Computed values

Crystal	Space group	System	lab value	Method	Remark	Result
Al3In4P2As5	P1, #1	-	-	HSE06	-	computed widest DOS gap near the Fermi level E_F 1.523 eV; computed HOMO-LUMO gap 1.523 eV
AgCs2As	Cmcm, #63	neutral silver vacancy, 32-site supercell	-	RS-DDH	doubtful	computed widest DOS gap near the Fermi level E_F 0.944 eV; computed HOMO-LUMO gap 0.944 eV
TiSnBa2O6	Fm-3m, #225	phosphorus incorporated on the oxygen sublattice, 4.17% P doping	-	HSE06	-	computed widest DOS gap near the Fermi level E_F 1.259 eV; computed HOMO-LUMO gap 1.025 eV; net spin magnetization integrated over the cell 1 Bohr magnetons; highest spin moment of any atom 0.354 Bohr magnetons
LiSrBi	Pnma	neutral Bi vacancy, 24-atom cell	-	B3LYP	doubtful: the moment doesn't fit the electron count, so bands are partly filled on this k-mesh	computed widest DOS gap near the Fermi level E_F 0.651 eV; computed HOMO-LUMO gap 0.000 eV; net spin magnetization integrated over the cell 0.750 Bohr magnetons; highest spin moment of any atom 0.049 Bohr magnetons
monoclinic hafnium molybdate	C2/c, #15	selenium incorporated on the oxygen sublattice (3-fold site), substituted fraction x = 1/32	-	HISS	-	computed widest DOS gap near the Fermi level E_F 2.830 eV; computed HOMO-LUMO gap 2.830 eV
ZrMgGe2O7	C2, #5	neutral interstitial oxygen, 33-site supercell	-	PBEsol	doubtful	computed widest DOS gap near the Fermi level E_F 2.524 eV
GaMnLa3S7	P63, #173	neutral lanthanum vacancy, 24-site supercell	-	MGGAC	not the ground state	computed widest DOS gap near the Fermi level E_F 0.349 eV; computed HOMO-LUMO gap 0.349 eV
GaIn2As3	Pm, #6	carbon incorporated on the arsenic sublattice (site 3 of 6), substituted fraction x = 1/12	-	HSE06	-	computed widest DOS gap near the Fermi level E_F 0.444 eV; computed HOMO-LUMO gap 0.000 eV
Al2Ca2Se5	P-3m1, #164	zinc incorporated on the aluminum sublattice, substituted fraction x = 1/8	-	HSE06+D3(BJ)	-	computed widest DOS gap near the Fermi level E_F 1.832 eV; computed HOMO-LUMO gap 0.000 eV
chalcopyrite silver aluminum disulfide	-	scandium incorporated on the aluminum sublattice, 25% Sc doping	undoped AgAlS2 (I-42d): band gap 3.13 eV (single crystal, room-temperature gap)	rev-vdW-DF2	-	computed widest DOS gap near the Fermi level E_F 1.880 eV; computed HOMO-LUMO gap 1.880 eV
SnSi2N4	Cc	neutral Li interstitial, 28-atom cell	-	HSE06	-	computed widest DOS gap near the Fermi level E_F 2.376 eV; computed HOMO-LUMO gap 0.000 eV
Al3Ga4As7	P1, #1	-	-	HSE06	-	computed widest DOS gap near the Fermi level E_F 2.008 eV; computed HOMO-LUMO gap 2.008 eV
BaZnO2	Cmcm	-	-	DD-RSH-CAM	-	computed widest DOS gap near the Fermi level E_F 5.219 eV; computed HOMO-LUMO gap 5.219 eV
RbCaCl3 (rubidium calcium trichloride)	R3c, #161	-	-	DD-PBE0	-	computed widest DOS gap near the Fermi level E_F 8.570 eV; computed HOMO-LUMO gap 8.570 eV
ordered In0.75Ga0.25Se0.5S0.5	P3m1, #156	neutral indium vacancy (site 5 of 6), 48-site supercell	-	DD-r2SCANH	doubtful	computed widest DOS gap near the Fermi level E_F 0.996 eV; net spin magnetization integrated over the cell 0.500 Bohr magnetons; highest spin moment of any atom 0.053 Bohr magnetons
InCuSi2O6	R3, #146	antimony incorporated on the silicon sublattice (site 1 of 2), substituted fraction x = 1/8	-	r2SCAN	doubtful: two programs disagree under PBEsol	computed widest DOS gap near the Fermi level E_F 0.380 eV